DFT results

TiBiFe2O6 (R3) (+1% equibiaxial strain in (0001)) was studied in DFT-PBEsol, where its largest local magnetic moment (spin contribution) equals 3.546 μ_B, its strain energy E$_{s}$ equals 1.656 meV per atom and its direction-averaged in-plane stress σ$_{ip}$ (positive for tension) equals 2.514 GPa.
Within PET-MAD-S 1.6 (machine-learned potential), SrPbF$_{4}$ (P4/mmm) (on the lattice of SrCaF4) is found to have a lowest zone-centre optic mode frequency (negative when imaginary) of 95.59 cm-1.
Within DFT-PBE, ordered Sn$_{0.5}$Ge$_{0.5}$S$_{0.5}$Te$_{0.5}$ (Cm) (-1% uniaxial strain along [010]) is found to have a calculated E$_{g}$^dir of 0.432 eV.
dirhodium trioxide (R-3c) (+3% biaxial strain in the (0001) plane) was studied in DFT-PBEsol (remark: doubtful: the gap is so narrow that the bands may be inverted), where its electron effective mass m* equals 1.93 mₑ.
Measurements on NaBr (Fm-3m) find a = 5.94 Å (NaCl structure, x-ray diffraction) and a density of 3.2 g/cm³ (single crystal, 293 K). Within DFT-PBEsol, rock-salt NaBr (Fm-3m) is found to have a unit cell dimension a of 5.934 angstrom, a mass density of 3.271 g/cm^3, a mean nearest-neighbour distance of 2.967 angstrom, a minimum first-shell distance around Na of 2.967 angstrom and a longest Na–X distance (X = first-shell neighbor) of 2.967 angstrom.
ordered W$_{0.25}$Mo$_{0.75}$S$_{0.5}$Se$_{1.5}$ (Cm) (-4.5% biaxial strain in the (100) plane) was studied in PBE+D3(BJ), where its directional harmonic mean hole mass ⟨1/m$_{h}$*⟩⁻¹ equals 0.773 mₑ, its strain energy E$_{s}$ equals 63.27 meV per atom and its direction-averaged in-plane stress σ$_{ip}$ (positive for tension) equals -12.66 GPa.
Within DFT-PBE, Ca$_{4}$SnBi (P4mm) is found to have a cell volume per atom of 33.7 Å³/atom.
Within DFT-PBEsol, GaAlInN3 (P3m1) is found to have a static relative permittivity of 37.3.
Cs2Ni2Cl3I3 (Cm) (spins ferromagnetic) was studied in vdW-DF, where its magnetic moment equals 0.40 μB/atom.
Within HSE06@PBE, magnesium selenate (Cmcm) (-1.5% biaxial strain in the (001) plane) is found to have a calculated E$_{g}$^dir of 5.038 eV.
HfWO5 (Pm) (+4.5% biaxial strain in the (100) plane) was studied in DFT-PBEsol (remark: doubtful), where its density of states within about 0.2 eV of the Fermi energy equals 0.098 states/eV per atom.
When PtFe (P4/mmm) is measured, the saturation moment per atom is 1.7 μB (magnetization). PtFe (P-6m2) was studied in DFT-PBE, where its magnetic moment equals 1.56 μB/atom.